Q: What does SevenNet-l3i5+D3(BJ) (machine-learned potential) give for ordered ZnS0.4Se0.4Te0.2 in No. 119?
A: The volume is 22.4 Å³/atom.

Q: What does SevenNet-0 (machine-learned potential) give for Nb4PbCaBa2O12 in No. 139?
A: The volume is 13.9 Å³/atom.

Q: What does DFT-PBEsol give for SnHfO4 in No. 11 (remark: doubtful: it relaxed to a cell whose proportions differ from the given one's by over 8%)?
A: The volume is 11.4 Å³/atom.

Q: What does DFT-PBEsol give for GaIn2As3 in No. 156?
A: The volume is 26.4 Å³/atom.

Q: What does DFT-r2SCAN give for Bi4Pt4Gd3La in No. 215?
A: The volume is 26.1 Å³/atom.

Q: What does MACE-MPA-0+D3(BJ) (machine-learned potential) give for ordered Zr0.5Ti0.5O2 in No. 12?
A: The volume is 13.3 Å³/atom.

Q: What does PBE+D3(BJ) give for MoReS4 in C2/m?
A: The volume is 17.0 Å³/atom.

Q: What does MACE-MPA-0 (machine-learned potential) give for theta-tantalum mononitride in No. 187?
A: The volume is 10.9 Å³/atom.
As measured, TaN (P-6m2) has a volume of 10.78 Å³/atom (diffraction).